First-principles data

Q: What does DFT-r2SCAN give for rhombohedral barium bismuthate (remark: doubtful: it includes the strain energy of another functional's geometry)?
A: The ΔE (vs. C2/m phase) is 0.82 meV/atom.

Q: What does PBE+D3(BJ) give for TiMoTe4 (space group Pmn21)?
A: The enthalpy of formation is -0.4 eV/atom.

Task: estimate the PW91 result for NaCl-type cadmium selenide (under uniaxial strain of +1.2% in the [111] direction).
Answer: mean atomic volume 24 Å3/atom
Experimentally, unstrained CdSe (P63mc) has a volume of 28.05 Å³/atom (diffraction).

Q: What does DFT-PBEsol give for FeMo (space group No. 67) (under uniaxial strain of +1% in the [100] direction)?
A: The theoretical energy band gap is 0.0 eV.

Q: What does DFT-PBEsol give for MnFe4B2P (space group I4/mcm) (-3% biaxial strain in the (100) plane)?
A: The mean atomic volume is 9 Å3/atom.

Task: estimate the DFT (LDA) result for Al2GaN3 (space group No. 21) (at 7.5 GPa).
Answer: mh* (harmonic average over directions) 0.631 mₑ

Task: estimate the RPBE result for AlIn3O6 (space group No. 146).
Answer: electron effective mass m* 0.22 mₑ

Q: What does DFT-PBEsol give for IrCo2NiSi8 (space group P4/mmm) (at 4 GPa)?
A: The unit-cell parameter a is 5.348 Å, the cell length c is 5.456 Å, the theoretical density is 6.314 g/cm^3, the mean nearest-neighbor separation is 2.307 Å and the ⟨d⟩ from the Ir site to its 8 NNs is 2.412 Å.

Q: What does PET-OMAD-S (machine-learned potential) give for HfN (space group F-43m)?
A: The mean atomic volume is 14 Å3/atom.
Measurements on HfN (Fm-3m) find a volume of 11.53 Å³/atom (diffraction).

Task: estimate the PBEsol+D3(BJ) result for In3PSb2 (space group No. 156).
Answer: density of electronic states g(E) within roughly 0.2 eV on either side of the Fermi level 0.055 states/eV per atom

Task: estimate the mBJ result for Sc2InAlN4 (space group P2/m) (+0.75% uniaxial strain along [001]).
Answer: theoretical energy band gap 2.3 eV

Q: What does DFT-PBEsol give for Cd2MgP2 (space group No. 164) (at 6 GPa)?
A: The mh* (harmonic average over directions) is 0.360 mₑ.

Q: What does DFT-r2SCAN give for Mo4W4Nb3Ta (space group No. 8) (remark: doubtful: it includes the strain energy of another functional's geometry)?
A: The enthalpy of formation is -0.1 eV/atom.

Q: What does DFT-PBEsol give for ScInN2 (space group No. 156)?
A: The electron effective mass m* is 0.20 mₑ.

Task: estimate the DFT-PBE result for TaSi (space group No. 65).
Answer: mean atomic volume 16 Å3/atom

Q: What does DFT-PBEsol give for Ni3Fe3Si2 (space group No. 47) (+2% equibiaxial strain in (100), other strain components zero)?
A: The density of electronic states g(E) within roughly 0.2 eV on either side of the Fermi level is 0.691 states/eV per atom, the spin polarization near the Fermi level is -49.90 % and the highest spin moment of any atom is 2.255 Bohr magnetons.